Calculated properties

## MgPt2Be (space group P4/mmm), element: Pt
a learned potential, harmonic, on a structure that the potential relaxed and DFT didn't results
MLIP-predicted lowest ω$_{opt}$(Γ) (< 0 if imaginary): 71 cm^-1
MLIP highest zone-center phonon frequency without the non-analytical correction: 436 cm^-1
MLIP-predicted frequency of the softest cell-doubling mode (negative for an unstable mode): 53 cm^-1
imaginary soft-mode frequency from an ML potential (most negative value, 0 if none): 0 cm^-1
phonon ω$_{max}$ (MLIP): 443 cm^-1
mean phonon frequency ⟨ω⟩ (MLIP): 227 cm^-1

## TcRhSb$_{2}$ (space group P2$_{1}$/c, no. 14), element: Sb
a learned potential, harmonic, on a structure that the potential relaxed and DFT didn't results
MLIP-predicted lowest ω$_{opt}$(Γ) (< 0 if imaginary): 37 cm^-1
MLIP highest zone-center phonon frequency without the non-analytical correction: 256 cm^-1
MLIP-predicted frequency of the softest cell-doubling mode (negative for an unstable mode): 43 cm^-1
imaginary soft-mode frequency from an ML potential (most negative value, 0 if none): 0 cm^-1
phonon ω$_{max}$ (MLIP): 256 cm^-1
mean phonon frequency ⟨ω⟩ (MLIP): 154 cm^-1

## Na$_{5}$PbSb (space group Cm, no. 8)
PET-OMAD, harmonic (on a structure that the potential relaxed and DFT didn't) results
MLIP-predicted lowest ω$_{opt}$(Γ) (< 0 if imaginary): 44 cm^-1
MLIP highest zone-center phonon frequency without the non-analytical correction: 180 cm^-1
MLIP-predicted frequency of the softest cell-doubling mode (negative for an unstable mode): 24 cm^-1
imaginary soft-mode frequency from an ML potential (most negative value, 0 if none): 0 cm^-1
phonon ω$_{max}$ (MLIP): 187 cm^-1
mean phonon frequency ⟨ω⟩ (MLIP): 106 cm^-1

## Rb$_{2}$BaTe$_{2}$ (space group P$\bar{3}$m1, no. 164), element: Ba
PET-MAD, harmonic (on a structure that the potential relaxed and DFT didn't) results
MLIP-predicted lowest ω$_{opt}$(Γ) (< 0 if imaginary): 51 cm^-1
MLIP highest zone-center phonon frequency without the non-analytical correction: 103 cm^-1
MLIP-predicted frequency of the softest cell-doubling mode (negative for an unstable mode): 23 cm^-1
imaginary soft-mode frequency from an ML potential (most negative value, 0 if none): 0 cm^-1
phonon ω$_{max}$ (MLIP): 125 cm^-1
mean phonon frequency ⟨ω⟩ (MLIP): 73 cm^-1

## PNCl$_{2}$ (space group Cmc2$_{1}$, no. 36)
PET-MAD, harmonic (on a structure that the potential relaxed and DFT didn't) results
MLIP-predicted lowest ω$_{opt}$(Γ) (< 0 if imaginary): 15 cm^-1
MLIP highest zone-center phonon frequency without the non-analytical correction: 1260 cm^-1
MLIP-predicted frequency of the softest cell-doubling mode (negative for an unstable mode): -28 cm^-1
imaginary soft-mode frequency from an ML potential (most negative value, 0 if none): -28 cm^-1
phonon ω$_{max}$ (MLIP): 1312 cm^-1

## ordered Na$_{0.5}$Li$_{1.5}$SO$_{4}$ (space group P$\bar{3}$, no. 147)
a learned potential, harmonic, on a structure that the potential relaxed and DFT didn't results
MLIP-predicted lowest ω$_{opt}$(Γ) (< 0 if imaginary): 67 cm^-1
MLIP highest zone-center phonon frequency without the non-analytical correction: 1232 cm^-1
MLIP-predicted frequency of the softest cell-doubling mode (negative for an unstable mode): 37 cm^-1
imaginary soft-mode frequency from an ML potential (most negative value, 0 if none): 0 cm^-1
phonon ω$_{max}$ (MLIP): 1304 cm^-1
mean phonon frequency ⟨ω⟩ (MLIP): 484 cm^-1

## SrTlPbH (space group P3m1, no. 156), element: Sr
PET-OMAD, harmonic, on a structure that the potential relaxed and DFT didn't results
MLIP-predicted lowest ω$_{opt}$(Γ) (< 0 if imaginary): 80 cm^-1
MLIP highest zone-center phonon frequency without the non-analytical correction: 878 cm^-1
MLIP-predicted frequency of the softest cell-doubling mode (negative for an unstable mode): -17 cm^-1
imaginary soft-mode frequency from an ML potential (most negative value, 0 if none): -17 cm^-1
phonon ω$_{max}$ (MLIP): 1001 cm^-1

## CsRuHgAs (space group P4/nmm)
a learned potential, harmonic, on a structure that the potential relaxed and DFT didn't results
MLIP-predicted lowest ω$_{opt}$(Γ) (< 0 if imaginary): -21 cm^-1
MLIP highest zone-center phonon frequency without the non-analytical correction: 269 cm^-1
MLIP-predicted frequency of the softest cell-doubling mode (negative for an unstable mode): -21 cm^-1
imaginary soft-mode frequency from an ML potential (most negative value, 0 if none): -21 cm^-1
phonon ω$_{max}$ (MLIP): 278 cm^-1

## ScReSi (space group P$\bar{6}$2m, no. 189)
a learned potential, harmonic, on a structure that the potential relaxed and DFT didn't results
MLIP-predicted lowest ω$_{opt}$(Γ) (< 0 if imaginary): 114 cm^-1
MLIP highest zone-center phonon frequency without the non-analytical correction: 424 cm^-1
MLIP-predicted frequency of the softest cell-doubling mode (negative for an unstable mode): 74 cm^-1
imaginary soft-mode frequency from an ML potential (most negative value, 0 if none): 0 cm^-1
phonon ω$_{max}$ (MLIP): 434 cm^-1
mean phonon frequency ⟨ω⟩ (MLIP): 237 cm^-1

## Y$_{2}$NiPd$_{3}$Ge$_{4}$ (space group P$\bar{4}$m2, no. 115), element: Y
a learned potential, harmonic, on a structure that the potential relaxed and DFT didn't results
MLIP-predicted lowest ω$_{opt}$(Γ) (< 0 if imaginary): 64 cm^-1
MLIP highest zone-center phonon frequency without the non-analytical correction: 268 cm^-1
MLIP-predicted frequency of the softest cell-doubling mode (negative for an unstable mode): 39 cm^-1
imaginary soft-mode frequency from an ML potential (most negative value, 0 if none): 0 cm^-1
phonon ω$_{max}$ (MLIP): 269 cm^-1
mean phonon frequency ⟨ω⟩ (MLIP): 151 cm^-1

## Ru$_{2}$TaGe (space group I4/mmm, no. 139)
a learned potential, harmonic, on a structure that the potential relaxed and DFT didn't results
MLIP-predicted lowest ω$_{opt}$(Γ) (< 0 if imaginary): 129 cm^-1
MLIP highest zone-center phonon frequency without the non-analytical correction: 232 cm^-1
MLIP-predicted frequency of the softest cell-doubling mode (negative for an unstable mode): -39 cm^-1
imaginary soft-mode frequency from an ML potential (most negative value, 0 if none): -39 cm^-1
phonon ω$_{max}$ (MLIP): 256 cm^-1

## Li$_{6}$PbSi (space group P4/mmm, no. 123), element: Li
PET-MAD, harmonic (on a structure that the potential relaxed and DFT didn't) results
MLIP-predicted lowest ω$_{opt}$(Γ) (< 0 if imaginary): 96 cm^-1
MLIP highest zone-center phonon frequency without the non-analytical correction: 412 cm^-1
MLIP-predicted frequency of the softest cell-doubling mode (negative for an unstable mode): 44 cm^-1
imaginary soft-mode frequency from an ML potential (most negative value, 0 if none): 0 cm^-1
phonon ω$_{max}$ (MLIP): 432 cm^-1
mean phonon frequency ⟨ω⟩ (MLIP): 252 cm^-1

## Mg$_{3}$In$_{2}$N$_{4}$ (space group P$\bar{3}$m1, no. 164)
a learned potential, harmonic, on a structure that the potential relaxed and DFT didn't results
MLIP-predicted lowest ω$_{opt}$(Γ) (< 0 if imaginary): 78 cm^-1
MLIP highest zone-center phonon frequency without the non-analytical correction: 682 cm^-1
MLIP-predicted frequency of the softest cell-doubling mode (negative for an unstable mode): 46 cm^-1
imaginary soft-mode frequency from an ML potential (most negative value, 0 if none): 0 cm^-1
phonon ω$_{max}$ (MLIP): 720 cm^-1
mean phonon frequency ⟨ω⟩ (MLIP): 349 cm^-1

## TaH (space group Cccm, no. 66), element: H
PET-OMat, harmonic (on a structure that the potential relaxed and DFT didn't) results
MLIP-predicted lowest ω$_{opt}$(Γ) (< 0 if imaginary): 61 cm^-1
MLIP highest zone-center phonon frequency without the non-analytical correction: 1457 cm^-1
MLIP-predicted frequency of the softest cell-doubling mode (negative for an unstable mode): 32 cm^-1
imaginary soft-mode frequency from an ML potential (most negative value, 0 if none): 0 cm^-1
phonon ω$_{max}$ (MLIP): 1472 cm^-1
mean phonon frequency ⟨ω⟩ (MLIP): 729 cm^-1

## TaW$_{2}$H$_{8}$ (space group P4/mmm, no. 123), element: H
PET-MAD, harmonic (on a structure that the potential relaxed and DFT didn't) results
MLIP-predicted lowest ω$_{opt}$(Γ) (< 0 if imaginary): 109 cm^-1
MLIP highest zone-center phonon frequency without the non-analytical correction: 1526 cm^-1
MLIP-predicted frequency of the softest cell-doubling mode (negative for an unstable mode): 66 cm^-1
imaginary soft-mode frequency from an ML potential (most negative value, 0 if none): 0 cm^-1
phonon ω$_{max}$ (MLIP): 1551 cm^-1
mean phonon frequency ⟨ω⟩ (MLIP): 945 cm^-1

## Tl$_{2}$YCuS$_{3}$ (space group R3m, no. 160), element: Cu
PET-OMAD, harmonic (on a structure that the potential relaxed and DFT didn't) results
MLIP-predicted lowest ω$_{opt}$(Γ) (< 0 if imaginary): 34 cm^-1
MLIP highest zone-center phonon frequency without the non-analytical correction: 271 cm^-1
MLIP-predicted frequency of the softest cell-doubling mode (negative for an unstable mode): 23 cm^-1
imaginary soft-mode frequency from an ML potential (most negative value, 0 if none): 0 cm^-1
phonon ω$_{max}$ (MLIP): 330 cm^-1
mean phonon frequency ⟨ω⟩ (MLIP): 140 cm^-1

## NaBiF4 (space group P4/mmm), element: Na
a learned potential, harmonic, on a structure that the potential relaxed and DFT didn't results
MLIP-predicted lowest ω$_{opt}$(Γ) (< 0 if imaginary): 22 cm^-1
MLIP highest zone-center phonon frequency without the non-analytical correction: 393 cm^-1
MLIP-predicted frequency of the softest cell-doubling mode (negative for an unstable mode): -58 cm^-1
imaginary soft-mode frequency from an ML potential (most negative value, 0 if none): -58 cm^-1
phonon ω$_{max}$ (MLIP): 458 cm^-1

## BiTi$_{2}$NCl$_{2}$ (space group P2/m, no. 10)
PET-MAD, harmonic, on a structure that the potential relaxed and DFT didn't results
MLIP-predicted lowest ω$_{opt}$(Γ) (< 0 if imaginary): -6 cm^-1
MLIP highest zone-center phonon frequency without the non-analytical correction: 547 cm^-1
MLIP-predicted frequency of the softest cell-doubling mode (negative for an unstable mode): -87 cm^-1
imaginary soft-mode frequency from an ML potential (most negative value, 0 if none): -87 cm^-1
phonon ω$_{max}$ (MLIP): 552 cm^-1

## HgI$_{4}$ (space group C2/c, no. 15)
a learned potential, harmonic, on a structure that the potential relaxed and DFT didn't results
MLIP-predicted lowest ω$_{opt}$(Γ) (< 0 if imaginary): 11 cm^-1
MLIP highest zone-center phonon frequency without the non-analytical correction: 160 cm^-1
MLIP-predicted frequency of the softest cell-doubling mode (negative for an unstable mode): 6 cm^-1
phonon ω$_{max}$ (MLIP): 166 cm^-1

## Ruddlesden-Popper Sr2TiO4 (space group I4/mmm)
a learned potential, harmonic, on a structure that the potential relaxed and DFT didn't results
MLIP-predicted lowest ω$_{opt}$(Γ) (< 0 if imaginary): 123 cm^-1
MLIP highest zone-center phonon frequency without the non-analytical correction: 580 cm^-1
MLIP-predicted frequency of the softest cell-doubling mode (negative for an unstable mode): 72 cm^-1
imaginary soft-mode frequency from an ML potential (most negative value, 0 if none): 0 cm^-1
phonon ω$_{max}$ (MLIP): 842 cm^-1
mean phonon frequency ⟨ω⟩ (MLIP): 307 cm^-1
measured: highest zone-centre phonon = 578 cm⁻¹ (powder, Raman)

## ScBO3 (space group C2/c)
a learned potential, harmonic, on a structure that the potential relaxed and DFT didn't results
MLIP-predicted lowest ω$_{opt}$(Γ) (< 0 if imaginary): 72 cm^-1
MLIP highest zone-center phonon frequency without the non-analytical correction: 1279 cm^-1
MLIP-predicted frequency of the softest cell-doubling mode (negative for an unstable mode): 52 cm^-1
imaginary soft-mode frequency from an ML potential (most negative value, 0 if none): 0 cm^-1
phonon ω$_{max}$ (MLIP): 1288 cm^-1
mean phonon frequency ⟨ω⟩ (MLIP): 549 cm^-1

## Sr2CdAs2 (space group Cmc21), element: Sr
PET-OMAD, harmonic (on a structure that the potential relaxed and DFT didn't) results
MLIP-predicted lowest ω$_{opt}$(Γ) (< 0 if imaginary): 66 cm^-1
MLIP highest zone-center phonon frequency without the non-analytical correction: 185 cm^-1
MLIP-predicted frequency of the softest cell-doubling mode (negative for an unstable mode): 31 cm^-1
imaginary soft-mode frequency from an ML potential (most negative value, 0 if none): 0 cm^-1
phonon ω$_{max}$ (MLIP): 203 cm^-1
mean phonon frequency ⟨ω⟩ (MLIP): 118 cm^-1

## NaCuSb$_{2}$S$_{4}$ (space group R3m, no. 160)
a learned potential, harmonic, on a structure that the potential relaxed and DFT didn't results
MLIP-predicted lowest ω$_{opt}$(Γ) (< 0 if imaginary): -64 cm^-1
MLIP highest zone-center phonon frequency without the non-analytical correction: 349 cm^-1
MLIP-predicted frequency of the softest cell-doubling mode (negative for an unstable mode): -64 cm^-1
imaginary soft-mode frequency from an ML potential (most negative value, 0 if none): -64 cm^-1
phonon ω$_{max}$ (MLIP): 352 cm^-1

## HfAlGe (space group Cmcm, no. 63), element: Ge
PET-OMAD, harmonic (on a structure that the potential relaxed and DFT didn't) results
MLIP-predicted lowest ω$_{opt}$(Γ) (< 0 if imaginary): 85 cm^-1
MLIP highest zone-center phonon frequency without the non-analytical correction: 333 cm^-1
MLIP-predicted frequency of the softest cell-doubling mode (negative for an unstable mode): 58 cm^-1
imaginary soft-mode frequency from an ML potential (most negative value, 0 if none): 0 cm^-1
phonon ω$_{max}$ (MLIP): 357 cm^-1
mean phonon frequency ⟨ω⟩ (MLIP): 176 cm^-1

## TiGeSb (space group P4/nmm, no. 129)
a learned potential, harmonic, on a structure that the potential relaxed and DFT didn't results
MLIP-predicted lowest ω$_{opt}$(Γ) (< 0 if imaginary): 102 cm^-1
MLIP highest zone-center phonon frequency without the non-analytical correction: 270 cm^-1
MLIP-predicted frequency of the softest cell-doubling mode (negative for an unstable mode): 66 cm^-1
imaginary soft-mode frequency from an ML potential (most negative value, 0 if none): 0 cm^-1
phonon ω$_{max}$ (MLIP): 273 cm^-1
mean phonon frequency ⟨ω⟩ (MLIP): 174 cm^-1

## CsLa$_{2}$CuSe$_{4}$ (space group Cmcm, no. 63), element: Cu
a learned potential, harmonic, on a structure that the potential relaxed and DFT didn't results
MLIP-predicted lowest ω$_{opt}$(Γ) (< 0 if imaginary): 32 cm^-1
MLIP highest zone-center phonon frequency without the non-analytical correction: 211 cm^-1
MLIP-predicted frequency of the softest cell-doubling mode (negative for an unstable mode): 20 cm^-1
imaginary soft-mode frequency from an ML potential (most negative value, 0 if none): 0 cm^-1
phonon ω$_{max}$ (MLIP): 226 cm^-1
mean phonon frequency ⟨ω⟩ (MLIP): 116 cm^-1

## NaAuTe (space group P6$_{3}$/mmc, no. 194), element: Na
PET-MAD, harmonic (on a structure that the potential relaxed and DFT didn't) results
MLIP-predicted lowest ω$_{opt}$(Γ) (< 0 if imaginary): 22 cm^-1
MLIP highest zone-center phonon frequency without the non-analytical correction: 142 cm^-1
MLIP-predicted frequency of the softest cell-doubling mode (negative for an unstable mode): 15 cm^-1
imaginary soft-mode frequency from an ML potential (most negative value, 0 if none): 0 cm^-1
phonon ω$_{max}$ (MLIP): 172 cm^-1
mean phonon frequency ⟨ω⟩ (MLIP): 85 cm^-1

## MgB$_{2}$N$_{2}$ (space group R$\bar{3}$m, no. 166)
a learned potential, harmonic, on a structure that the potential relaxed and DFT didn't results
MLIP-predicted lowest ω$_{opt}$(Γ) (< 0 if imaginary): 340 cm^-1
MLIP highest zone-center phonon frequency without the non-analytical correction: 1200 cm^-1
MLIP-predicted frequency of the softest cell-doubling mode (negative for an unstable mode): 210 cm^-1
imaginary soft-mode frequency from an ML potential (most negative value, 0 if none): 0 cm^-1
phonon ω$_{max}$ (MLIP): 1206 cm^-1
mean phonon frequency ⟨ω⟩ (MLIP): 644 cm^-1

## CaOsH4 (space group P4/mmm), element: H
PET-OMat, harmonic, on a structure that the potential relaxed and DFT didn't results
MLIP-predicted lowest ω$_{opt}$(Γ) (< 0 if imaginary): -652 cm^-1
MLIP highest zone-center phonon frequency without the non-analytical correction: 2161 cm^-1
MLIP-predicted frequency of the softest cell-doubling mode (negative for an unstable mode): -659 cm^-1
imaginary soft-mode frequency from an ML potential (most negative value, 0 if none): -659 cm^-1
phonon ω$_{max}$ (MLIP): 2505 cm^-1

## Cu$_{3}$Be$_{2}$H (space group I4/mmm, no. 139)
a learned potential, harmonic, on a structure that the potential relaxed and DFT didn't results
MLIP-predicted lowest ω$_{opt}$(Γ) (< 0 if imaginary): -4 cm^-1
MLIP highest zone-center phonon frequency without the non-analytical correction: 1394 cm^-1
MLIP-predicted frequency of the softest cell-doubling mode (negative for an unstable mode): -27 cm^-1
imaginary soft-mode frequency from an ML potential (most negative value, 0 if none): -27 cm^-1
phonon ω$_{max}$ (MLIP): 1399 cm^-1

## Ca$_{3}$Al$_{2}$Ge$_{4}$O$_{14}$ (space group C2, no. 5)
a learned potential, harmonic, on a structure that the potential relaxed and DFT didn't results
MLIP-predicted lowest ω$_{opt}$(Γ) (< 0 if imaginary): 78 cm^-1
MLIP highest zone-center phonon frequency without the non-analytical correction: 895 cm^-1
MLIP-predicted frequency of the softest cell-doubling mode (negative for an unstable mode): 65 cm^-1
imaginary soft-mode frequency from an ML potential (most negative value, 0 if none): 0 cm^-1
phonon ω$_{max}$ (MLIP): 917 cm^-1
mean phonon frequency ⟨ω⟩ (MLIP): 418 cm^-1

## ordered Ba$_{0.5}$Ca$_{0.5}$Au (space group Pmmn, no. 59)
PET-OMAD, harmonic, on a structure that the potential relaxed and DFT didn't results
MLIP-predicted lowest ω$_{opt}$(Γ) (< 0 if imaginary): 25 cm^-1
MLIP highest zone-center phonon frequency without the non-analytical correction: 174 cm^-1
MLIP-predicted frequency of the softest cell-doubling mode (negative for an unstable mode): 15 cm^-1
imaginary soft-mode frequency from an ML potential (most negative value, 0 if none): 0 cm^-1
phonon ω$_{max}$ (MLIP): 175 cm^-1
mean phonon frequency ⟨ω⟩ (MLIP): 83 cm^-1